vdW-DF2 gives NaCl-type terbium(III) nitride a lattice parameter a of 5.037 Å. In experiments on TbN (Fm-3m), a = 4.92 Å. r2SCANh predicts that alpha-zirconium tungstate has a lattice parameter a of 9.190 Å. Measurements on it find a = 9.154 Å (cubic). AM05 gives iron trigallide in P42/mnm a lattice parameter a of 6.174 Å and a c lattice constant of 6.448 Å. Measurements on FeGa3 (P42/mnm) find a = 6.267, c = 6.56 Å (tetragonal, powder XRD). PBEsol gives kagome Sn2Fe3 in R-3m a lattice parameter a of 5.246 Å and a c lattice constant of 19.439 Å. As measured, it has a = 5.344, c = 19.845 Å (rhombohedral). B3LYP predicts that cobaltosic oxide in Fd-3m has a lattice parameter a of 8.135 Å. Measurements on Co3O4 (Fd-3m) find a = 8.09 Å (H1_1 (spinel type), diffraction). PBEsol gives cubic Laves phase Co2Zr a lattice parameter a of 6.803 Å. Experimentally, it has a = 6.953 Å (C15). r2SCAN+D3 predicts that tetragonal iron hemiboride has a lattice parameter a of 5.071 Å and a c lattice constant of 4.218 Å. As measured, it has a = 5.078 Å (CuAl2 type). BEEF-vdW predicts that K3B6O10Br in R3m has a lattice parameter a of 10.240 Å and a c lattice constant of 9.053 Å. In the lab, K3B6O10Br (R3m) shows a = 10.125, c = 8.869 Å (296 K, diffraction). vdW-DF3-opt2 gives KBaB5O9 in P21/c a lattice parameter a of 6.689 Å, a lattice constant b of 14.449 Å, a c lattice constant of 8.378 Å and a unit-cell angle β of 104.67 °. AM05 gives LaRu4P12 in Im-3 a lattice parameter a of 8.011 Å. When LaRu4P12 (Im-3) is measured, a = 8.056 Å (filled skutterudite, Sn flux grown). LAK gives α-bismuth sesquioxide in P21/c a lattice parameter a of 5.956 Å, a lattice constant b of 8.463 Å, a c lattice constant of 7.665 Å and a unit-cell angle β of 113.33 °. Measurements on Bi2O3 (P21/c) find a = 5.849, b = 8.166, c = 7.51 Å (monoclinic alpha, P21/c setting, on the paper's own axes). r²SCAN predicts that A15 vanadium-gallium has a lattice parameter a of 4.815 Å. Experiment gives it a = 4.817 Å (A15). BLYP gives barite (barium sulphate) a lattice parameter a of 9.073 Å, a lattice constant b of 5.664 Å and a c lattice constant of 7.344 Å. When BaSO4 (Pnma) is measured, a = 8.884, b = 5.458, c = 7.153 Å (diffraction, on the paper's own axes). BEEF-vdW gives L12 ScPt3 in Pm-3m a lattice parameter a of 4.028 Å. Experiment gives it a = 3.958 Å (ordered Cu3Au type). BLYP predicts that C15 Co2Ta in Fd-3m has a lattice parameter a of 6.806 Å. When Co2Ta (Fd-3m) is measured, a = 6.761 Å (C15, 298 K). PBE+D3 predicts that barium chromate(V) in R-3m has a lattice parameter a of 5.746 Å and a c lattice constant of 21.359 Å. In experiments on it, a = 5.757, c = 21.388 Å (diffraction). AM05 predicts that alpha-dilithium oxide has a lattice parameter a of 4.603 Å. Experiment gives it a = 4.62 Å (fluorite, X-ray diffraction). r2SCANh gives zinc-blende GaSb in F-43m a lattice parameter a of 6.117 Å. As measured, it has a = 6.096 Å (300 K). HSE06 gives calcium gadolinium oxoborate in Cm a lattice parameter a of 8.090 Å, a lattice constant b of 16.032 Å, a c lattice constant of 3.559 Å and a unit-cell angle β of 101.35 °. As measured, Ca4GdO(BO3)3 (Cm) has a = 8.105, b = 16.032, c = 3.56 Å (295 K, powder XRD, on the paper's own axes). PBE0 predicts that iridium disulphide in Pnma has a lattice parameter a of 19.739 Å, a lattice constant b of 3.572 Å and a c lattice constant of 5.623 Å. In the lab, it shows a = 19.791, b = 3.567, c = 5.624 Å (diffraction, on the paper's own axes). LAK gives alpha-quartz-type gallium(III) arsenate in P3121 a lattice parameter a of 5.009 Å and a c lattice constant of 11.473 Å. In experiments on it, a = 4.997, c = 11.386 Å (experimental value quoted from Cambon et al.). r2SCAN-L gives NbCuCs2Se4 in Fddd a lattice parameter a of 5.811 Å, a lattice constant b of 14.790 Å and a c lattice constant of 25.856 Å. In the lab, it shows a = 5.804, b = 14.486, c = 25.418 Å (293 K, X-ray diffraction, on the paper's own axes). LDA gives monazite-type samarium(III) phosphate a lattice parameter a of 6.263 Å, a lattice constant b of 6.805 Å, a c lattice constant of 7.934 Å and a unit-cell angle β of 126.15 °. Experiment gives it b = 6.888 Å (diffraction, on the paper's own axes). SCAN predicts that PdIn in Pm-3m has a lattice parameter a of 3.255 Å. Measurements on it find a = 3.243 Å.